Calculated properties

compound	symmetry	system	functional	calculated energy gap [eV]	experiment
hexagonal ZrSiO4	P6_3mc	(0001) plane strained biaxially by +3%	LAK	4.88	unstrained ZrSiO4 (amorphous): band gap = 6.0 eV
trigonal Bi2O3	P-3m1	under 1.5 GPa	revPBE	1.17	Bi2O3 (α, monoclinic, P21/c) at ambient pressure: band gap = 2.8 eV
trigonal GeBi4Te7	P-3m1	(0001) plane strained biaxially by +1.5%	DFT (r2SCAN)	0.55	unstrained GeBi4Te7 (P-3m1): band gap = 0.21 eV (powder, temperature dependence of resistivity in the intrinsic region)
tetragonal SrZn2Ge2	I4/mmm	-	r2SCAN+D3(BJ)	0.00	band gap = 0 eV (metallic, no gap)